DFT results

Q: What does LDA give for rhombohedral SrSi2 (R-3m, No. 166) (remark: without LO-TO splitting)?
A: The highest-frequency Γ mode without LO–TO splitting is 442 1/cm.

Task: estimate the r2SCAN result for monoclinic In3Ga2AlSb6 (Cm, No. 8).
Answer: ΔHf -0.22 eV/atom

Q: What does PBEsol give for Heusler FeCo2In (Fm-3m, No. 225) (at 6 GPa)?
A: The lowest q = 0 optical phonon frequency ν_opt (minus sign if imaginary) is 193.1 1/cm.

Task: estimate the PET-OMAD-S (machine-learned potential) result for hcp Ta.
Answer: elastic stiffness c11 -263.7 GPa, elastic stiffness c12 680.1 GPa, elastic stiffness c13 174.0 GPa, elastic stiffness c33 282.4 GPa and elastic stiffness c44 -4.44 GPa

Task: estimate the WC result for antifluorite Mg2Ge (Fm-3m, No. 225).
Answer: mean atomic volume 21.6 Å³ per atom

Q: What does rigid-ion Morse (force field) give for rutile TiO2?
A: The mean atomic volume is 10.5 Å³ per atom.
When TiO2 (P42/mnm) is measured, the volume is 10.41 Å³/atom (diffraction).

Task: estimate the r2SCAN result for cubic NiHg4 (Im-3m, No. 229) (at 3 GPa).
Answer: lattice parameter a 6.018 Å, theoretical density 13.12 g/cm^3, average nearest-neighbor distance 2.606 Å, shortest Ni–neighbor distance in the first coordination shell 2.606 Å, largest Ni–ligand distance in the first coordination shell 2.606 Å and dilatation ΔV/V -3.919 %
Measurements on NiHg4 (cI10, Im-3m) at ambient pressure find a = 6.01 Å.

Q: What does LDA give for tetragonal BiCoS3 (P4mm, No. 99) (uniaxial strain ∥ [001]: -1%)?
A: The N(E) within ~0.2 eV of EF is 0.793 states/eV per atom and the σ_uniaxial (tensile > 0) is -0.388 GPa.